Simulation summary

- GeSeO (P3<sub>1</sub>): OFR2 formation energy -0.82 eV per atom
- ZrCoCu<sub>2</sub> (I4/mmm), neutral antisite Co on the Cu sublattice, 36-atom supercell: BEEF-vdW density of states within about 0.4 eV of the Fermi level 0.387 states/eV per atom
- ScAgCuIn (1 1 0) (F-43m), t<sub>film</sub> = 11.5 Å: GGA-PBEsol surface energy 1.35 J/m²
- CoNi<sub>2</sub>Ga<sub>6</sub> (P-3m1), Li replacing Ni, site fraction 1/8: HSE12s density of states within about 0.4 eV of the Fermi level 0.375 states/eV per atom
- TiV<sub>5</sub>W<sub>2</sub> (I4/mmm), Hf replacing Ti, site fraction 1/4: HSE density of states within about 0.4 eV of the Fermi level 1.049 states/eV per atom
- ScMoB<sub>2</sub> (0 1 0) (Amm2), t<sub>film</sub> = 6.5 Å: HSE density of states within about 0.2 eV of the Fermi level 0.499 states/eV per atom
- Cr<sub>2</sub>InCl<sub>6</sub> (10-11) (P-31m), t<sub>film</sub> = 12.7 Å: HSE net magnetic moment 0.78 μB per atom
- ordered Sn<sub>0.5</sub>GeSi<sub>1.5</sub>N<sub>4</sub> (R-3m), As replacing N (next to 1 Ge and 3 Si), site fraction 1/16: GAM (remark: doubtful: it includes the strain energy of another functional's geometry) substitution energy 3.54 eV
- Hf<sub>3</sub>Te<sub>2</sub> (I4/mmm), Ir replacing Hf (10-fold site), site fraction 1/15: r2SCAN+rVV10 lattice constant a 3.628 Å, lattice constant c 18.52 Å, mean distance from the doped site to its 10 nearest neighbours 3.014 Å, change in volume per atom -1.488 %
- LaSnO (P4/nmm), (100) surface, 8.1 Å film: r²SCAN work function 1.95 eV
- Sc<sub>4</sub>Pd<sub>2</sub>AgIn (10-10) (R-3m), t<sub>film</sub> = 6.8 Å: GGA-PBEsol density of states within about 0.2 eV of the Fermi level 0.752 states/eV per atom
- ζ-diniobium pentoxide, Se replacing Nb, site fraction 1/8: HSE calculated widest gap near the Fermi level 2.051 eV, calculated gap between filled and empty levels 1.325 eV, net spin moment of the cell 1 μB, largest spin moment on one atom 0.159 μB [measured: undoped Nb2O5 (orthorhombic T-phase, Pbam): band gap = 3.42 eV (powder, UV-vis spectroscopy)]